ScInYN3 [P-3m1], C substituting for N (next to 6 In), 5.56% C by HSE06 (remark: doubtful: a missing or small moment may come from starting with too little spin, or none) → calculated widest gap near the Fermi level 1.174 eV, calculated gap between filled and empty levels 0.000 eV, net spin moment of the cell 0.000 μB, largest spin moment on one atom 0.000 μB
I2SSb2Se [Pmn2_1], Li_i^{×}, 24-atom cell by PBEsol+D3 → calculated widest gap near the Fermi level 1.304 eV, calculated gap between filled and empty levels 0.000 eV
ordered Hf0.5Zr0.5GeO4 [I-4], H_i^{×}, 24-atom cell by PBEsol → calculated widest gap near the Fermi level 3.270 eV, calculated gap between filled and empty levels 0.000 eV
magnesium germanium nitride [R3m], N_i^{×}, 28-atom cell by HSE06 (remark: doubtful) → calculated widest gap near the Fermi level 1.464 eV; vs experimental value: MgGeN2 (Pna21): band gap = 4.28 eV (film, optical transmittance)
Bi2InSbTe6, V_Bi^{×} (site 2 of 2) in a sheet, 20-atom cell by PBEsol (remark: doubtful: the moment doesn't fit the electron count, so bands are partly filled on this k-mesh) → calculated widest gap near the Fermi level 0.643 eV, calculated gap between filled and empty levels 0.000 eV
chromium difluoride [P2_1/c], Sb_Cr, under -1.2% of biaxial strain in the (100) plane, 1 in 12 by r2SCANh → calculated widest gap near the Fermi level 1.528 eV, calculated gap between filled and empty levels 1.528 eV, net spin moment of the cell 43 μB, largest spin moment on one atom 3.104 μB
orthorhombic perovskite lanthanum chromium oxide by RPBE (remark: not the ground state) → calculated widest gap near the Fermi level 0.881 eV, calculated gap between filled and empty levels 0.881 eV; vs experimental value: optical gap = 3.4 eV (orthorhombic, optical measurement)
HfZrS4 [P-3m1] by LDA → calculated widest gap near the Fermi level 0.506 eV, calculated gap between filled and empty levels 0.506 eV
Ga2InSe3, Ge_In (site 2 of 2) in a sheet, 16.7% Ge by PBEsol → calculated widest gap near the Fermi level 1.472 eV, calculated gap between filled and empty levels 0.000 eV
BrCd2ClH2O2 [P3m1] by HSE06 → calculated widest gap near the Fermi level 2.982 eV, calculated gap between filled and empty levels 2.982 eV
InN5Sc2Y2 [I4/mmm] by LDA (VWN) → calculated widest gap near the Fermi level 0.244 eV, calculated gap between filled and empty levels 0.244 eV
A-type lutetia [P-3m1], Sc_Lu, under -1.5% of biaxial strain in the (0001) plane, 1 in 12 by PBE0 → calculated widest gap near the Fermi level 6.400 eV, calculated gap between filled and empty levels 6.400 eV; vs experimental value: undoped Lu2O3 (cubic, Ia-3): band gap = 5.8 eV
ordered Mo0.5W0.5SSe [P3m1] by LDA → calculated widest gap near the Fermi level 0.560 eV, calculated gap between filled and empty levels 0.560 eV; vs experimental value: Mo0.5W0.5SSe (alloy, P63/mmc): optical gap = 1.74 eV (nanostructure, UV-Vis absorbance)
Cd5S2Se2Te [I-4m2] by PBE → calculated widest gap near the Fermi level 0.542 eV, calculated gap between filled and empty levels 0.542 eV
ordered ZnS0.5Se0.5 [R3m], Cd_Zn (next to 3 S and 1 Se), 1 in 14 by HSE06@PBE → calculated widest gap near the Fermi level 2.534 eV, calculated gap between filled and empty levels 2.534 eV
germanium(IV) nitride [I-43d], C_N, 1 in 16 by PBE0@PBE → calculated widest gap near the Fermi level 2.893 eV, calculated gap between filled and empty levels 2.893 eV, net spin moment of the cell 1 μB, largest spin moment on one atom 0.237 μB
GaAl2N3 [P-3m1], S substituting for N (site 4 of 4), 1 in 24 by LDA → calculated widest gap near the Fermi level 0.494 eV, calculated gap between filled and empty levels 0.000 eV; vs experimental value: GaAl2N3 (alloy, P63mc): band gap = 4.87 eV (film, optical transmittance and reflectance)
N8Si5Zr [I-4] by HSE06@PBE → calculated widest gap near the Fermi level 4.693 eV, calculated gap between filled and empty levels 4.693 eV
ordered AlSe0.75S0.25 [P3m1] by r2SCAN+D3(BJ) → calculated widest gap near the Fermi level 1.601 eV, calculated gap between filled and empty levels 1.601 eV
Cd3Zn2Te5 [Imm2], Cl substituting for Te (next to 1 Cd and 3 Zn), 10% Cl by optB88-vdW → calculated widest gap near the Fermi level 0.238 eV, calculated gap between filled and empty levels 0.000 eV; vs experimental value: Zn0.40Cd0.60Te (alloy, F-43m): band gap = 1.84 eV (film, 4.5 K, exciton photoluminescence plus binding energy)
WMoSe2Te2 [P3m1] by HSE06 → calculated widest gap near the Fermi level 0.975 eV, calculated gap between filled and empty levels 0.975 eV
Pb3STe2 [I4/mmm], neutral Pb vacancy (next to 1 S and 5 Te), 30-atom cell by PBEsol → calculated widest gap near the Fermi level 0.462 eV, calculated gap between filled and empty levels 0.000 eV
ordered W0.5Mo0.5S0.25Se1.75 [Cm], P_Se (site 7 of 7), 1 in 14 by r2SCAN+rVV10 → calculated widest gap near the Fermi level 0.522 eV, calculated gap between filled and empty levels 0.000 eV
ordered Ge0.25Si0.75 [P2/m], Al_Si (next to 4 Si), 1 in 24 by optB88-vdW → calculated widest gap near the Fermi level 0.271 eV, calculated gap between filled and empty levels 0.000 eV
Al2Ga5Sb7 [Imm2], V_Al^{×}, 28-atom cell by HSE06 (remark: doubtful) → calculated widest gap near the Fermi level 0.310 eV, net spin moment of the cell 0.250 μB, largest spin moment on one atom 0.056 μB
Sb4Se3Te3, Bi substituting for Te (site 2 of 3) in a sheet, 8.33% Bi by HSE06 → calculated widest gap near the Fermi level 0.674 eV, calculated gap between filled and empty levels 0.246 eV, largest spin moment on one atom 0.107 μB
1T-tin(IV) selenide by HSE06 → calculated widest gap near the Fermi level 1.109 eV, calculated gap between filled and empty levels 1.109 eV; vs experimental value: band gap = 0.97 eV (trigonal, indirect)
BiI2SbSe2 [Pmn2_1] by HSE06@PBE → calculated widest gap near the Fermi level 2.006 eV, calculated gap between filled and empty levels 2.006 eV
C6Si5Sn [C2], Si_C^{×} (site 3 of 3), 36-atom cell by PBEsol+D3 → calculated widest gap near the Fermi level 0.777 eV, calculated gap between filled and empty levels 0.777 eV
CdS4Sc2 [I-4] by HSEsol → calculated widest gap near the Fermi level 3.392 eV, calculated gap between filled and empty levels 3.392 eV; vs experimental value: CdS4Sc2 (spinel, Fd-3m): band gap = 2.3 eV
Al7As5P2 [R3m], Mg_Al (site 1 of 7), 1 in 21 by PBEsol → calculated widest gap near the Fermi level 1.173 eV, calculated gap between filled and empty levels 0.000 eV
ordered Mg0.8Zn0.2O [Immm], N_O (site 1 of 3), 1 in 25 by PBE+D3 → calculated widest gap near the Fermi level 2.658 eV, calculated gap between filled and empty levels 0.206 eV